Simulation summary

PET-OMAD-S (machine-learned potential) run on AlB2-type B₂Zr (P6/mmm, no. 191) finished: elastic constant C44 = 222.7 GPa, highest zone-centre vibration of the computed cell = 739.6 cm⁻¹, Poisson's ratio (Hill average) = 0.151, longitudinal speed of sound in a polycrystal = 8.885 km/s, transverse speed of sound in a polycrystal = 5.698 km/s, elastic Debye temperature = 862.6 K; vs measured: C44 = 247.5 GPa (single crystal, 300 K), Poisson's ratio = 0.11 (polycrystal), Debye temperature = 910 K
PET-OMAD-S (machine-learned potential) run on IMg₂P (R3̄m, no. 166) finished: elastic constant C44 = 15.48 GPa, Poisson's ratio (Hill average) = 0.270, longitudinal speed of sound in a polycrystal = 4.649 km/s, transverse speed of sound in a polycrystal = 2.609 km/s, elastic Debye temperature = 303.4 K